HfZrSeS3O2, ultrathin sheet, -1% in-plane biaxial strain
functional: DFT-PBEsol
hole mass (harmonic mean over directions): 0.326 m_e
energy relative to the unstrained cell: 1.834 meV/atom
mean in-plane stress, positive in tension: -1.399 N/m

MgCoV2O7 (space group C2)
functional: PBE+U
magnetic moment: 0.00 μB per atom

tetragonal SrPbTi2O6 (space group I-42m), +3% isotropic strain within the (001) plane
functional: DFT-PBEsol
strain normal to the (001) plane: -2.022 %

PtCu5 (space group Cmmm), +1% uniaxial strain along [001]
functional: DFT-r2SCAN
lattice constant a: 3.683 Å
lattice constant b: 10.73 Å
lattice constant c: 3.711 Å
density: 11.61 g/cm³
mean distance to the nearest neighbour: 2.540 Å
shortest distance from Pt to its first shell of neighbours: 2.599 Å

cubic TlHgCl3 (space group Pm-3m)
functional: PET-MAD-S 1.6 (machine-learned potential)
formation energy: -0.91 eV per atom

rhombohedral ordered Ge0.5Si2.5N4 (space group R-3m), -2% isotropic strain within the (0001) plane
functional: GFN1-xTB (tight binding)
calculated band gap: 2.42 eV

geikielite (magnesium titanate) (space group R-3)
functional: HSE03
calculated band gap: 5.01 eV
experiment: band gap = 3.7 eV (298 K)

rhombohedral ScGaSb2 (space group R-3m)
functional: DFT-PBEsol
density: 6.210 g/cm³
mean distance to the nearest neighbour: 2.878 Å
lattice constant a: 3.882 Å
lattice constant c: 22.02 Å
mean distance from the Sb site to its 6 nearest neighbours: 2.897 Å

triclinic In2Ga5As7 (space group P1), under biaxial strain of +2.4% in the (100) plane, other dimensions fixed
functional: DFT-PBE
remark: doubtful: it relaxed to a cell whose proportions differ from the given one's by over 8%
energy relative to the unstrained cell: 11.28 meV/atom
mean in-plane stress, positive in tension: 2.909 GPa

C15 YIr2 (space group Fd-3m), -1.5% biaxial strain in the (001) plane
functional: LDA (VWN)
density of states within about 0.2 eV of the Fermi level: 0.596 states/eV per atom

BaCaNb2O6 (space group Amm2)
functional: revPBE
volume: 13.8 Å³ per atom

W2Se3Te (space group P3m1)
functional: rev-vdW-DF2
calculated smallest direct gap: 1.128 eV

trigonal InAl2N3 (space group P3m1)
functional: DFT-r2SCAN
static dielectric constant: 9.5

orthorhombic Th3Tl5 (space group Cmcm), under biaxial strain of +1% in the (001) plane, other dimensions fixed
functional: DFT-r2SCAN
density of states within about 0.4 eV of the Fermi level: 0.565 states/eV per atom
energy relative to the unstrained cell: 2.951 meV/atom
mean in-plane stress, positive in tension: 1.628 GPa

orthorhombic Ba2SrHf3O9 (space group Cmmm)
functional: DFT-PBEsol
calculated smallest direct gap: 3.788 eV

orthorhombic HfZr2NbS8 (space group Pmm2)
functional: DFT-PBEsol
volume: 23.1 Å³ per atom

LaCuSbO (space group P4/nmm)
functional: DFT (LDA)
density of states within about 0.2 eV of the Fermi level: 0.325 states/eV per atom

layered hexagonal AlN (space group P63/mmc)
functional: DFT-PBEsol
static dielectric constant: 19.2
experiment: AlN (wurtzite, P63mc): static permittivity = 8.5 (300 K)

rhombohedral Ni3Fe (space group R-3m)
functional: optB86b-vdW
density of states within about 0.2 eV of the Fermi level: 1.232 states/eV per atom
mean Fermi velocity: 2.665 10⁵ m/s
spin polarisation near the Fermi level: -62.13 %
largest spin moment on one atom: 2.348 μB
experiment: Ni3Fe (phase not stated): ordered moment = 2.97 μB (for Fe, ordered alloy, order about 0.9 assumed, neutron diffraction)

orthorhombic ordered Sn0.5Si0.25Ge0.25O2 (space group Pmmm), uniaxially strained by +1% along [100], zero transverse strain
functional: PET-MAD-S 1.6+D3(BJ) (machine-learned potential)
energy relative to the unstrained cell: 1.561 meV/atom
uniaxial stress, positive in tension: 4.770 GPa

LiNO3 (space group R-3c)
functional: DFT-PBE
remark: without LO-TO splitting
highest zone-center phonon: 1334 cm⁻¹
experiment: highest zone-centre phonon = 1385 cm⁻¹ (single crystal, polarized Raman spectroscopy)

orthorhombic zinc silicon nitride (space group Pna21), uniaxial [100] strain of +1%
functional: DFT-PBE
electron effective mass: 0.32 electron masses

TiPtAl2 (space group Fm-3m)
functional: DFT-PBEsol
lowest optical phonon at the zone centre (negative if imaginary): 143.4 cm⁻¹

cubic Li2PdAl (space group F-43m)
functional: DFT-PBEsol
bulk modulus: 74 GPa

orthorhombic NaBaCo2F7 (space group Imma)
functional: DFT-r2SCAN
largest spin moment on one atom: 2.750 μB

CdZrO2Br2 (space group P4mm)
functional: PBE+D3(BJ)
volume: 19.1 Å³ per atom

orthorhombic ordered In0.5Al0.5As0.5Sb0.5 (space group Pmm2), +0.75% isotropic strain within the (100) plane
functional: DFT-PBE
longest distance from Sb to its first shell of neighbours: 2.823 Å
strain normal to the (100) plane: -0.511 %

Cu2MnBr6, ultrathin sheet, +0.75% in-plane biaxial strain
functional: DFT-PBE
largest spin moment on one atom: 3.370 μB
energy relative to the unstrained cell: 0.169 meV/atom
mean in-plane stress, positive in tension: 0.137 N/m

rock-salt HfN (space group Fm-3m)
functional: DFT-PBE
bulk modulus: 269 GPa
experiment: bulk modulus = 306 GPa (rock salt)

orthorhombic Fe2Co3Pt (space group Cmmm), -1% isotropic strain within the (001) plane
functional: DFT-PBE
magnetic moment: 1.85 μB per atom

Na2InPb (space group F-43m)
functional: PBEsol+D3(BJ)
volume: 24.9 Å³ per atom

orthorhombic AlB5As6 (space group Amm2)
functional: PBE+D3(BJ)
volume: 18.5 Å³ per atom